DFT results

tetragonal In3B2P5 [P4/mmm] | PET-OMat-S (machine-learned potential) | average volume per atom 17.4 A^3/atom
tetragonal V3Fe2 [P4/mmm] | PBEsol | density ρ 7.542 g/cm^3 | mean NN distance 2.467 angstrom | lattice parameter a 2.864 angstrom | lattice parameter c 14.20 angstrom | ⟨dNN⟩ (Fe site, 8-fold coordination) 2.467 angstrom
LaNiO2 [P4/mmm], at 15 GPa | vdW-DF-cx | DOS within ~0.2 eV of EF 0.310 states/eV per atom | Fermi-surface average of vF 4.897 10⁵ m/s | highest spin magnetic moment among all atomic sites 0.001 Bohr magnetons
hexagonal platinum monogermanide [P63/mmc] | AM05 | average volume per atom 16.8 A^3/atom [measured: PtGe (Pnma): volume 16.14 Å³/atom (diffraction)]
RbTiSe2 [C2/c] | vdW-DF-C09 | net magnetic moment μ 0.25 μ_B/atom
monoclinic Y6As2SbBi3 [C2/m] | rev-vdW-DF2 | DOS within ~0.4 eV of EF 0.176 states/eV per atom
tetragonal Cu2CdSiSe4 [I-42m] | WC | directional harmonic mean hole mass ⟨1/mh*⟩⁻¹ 0.146 m₀
anti-Ruddlesden–Popper Ca4As2O [I4/mmm], +1.5% biaxial strain in the (100) plane | PET-MAD-S 1.6 (machine-learned potential) | E_strained − E_unstrained 4.483 meV atom⁻¹ | avg. in-plane stress (+ = tension) 2.050 GPa
Ag2HfWO6 [Fm-3m] | mBJ (remark: doubtful) | directional harmonic mean hole mass ⟨1/mh*⟩⁻¹ 1.797 m₀
MnFeZrGe2 [I-4m2] | PBEsol+DMFT | largest lasting magnetic moment of any d shell in the paramagnetic regime 2.593 Bohr magnetons | maximum instantaneous local moment of a d shell 2.966 Bohr magnetons
monoclinic CaCoS2O8 [C2/m], -1% [100] uniaxial strain | GW (G0W0 from HSE06) | calculated bandgap 7.73 eV
rhombohedral ScIn2Se4 [R-3m] | r2SCAN+D3(BJ) | calculated bandgap 0.00 eV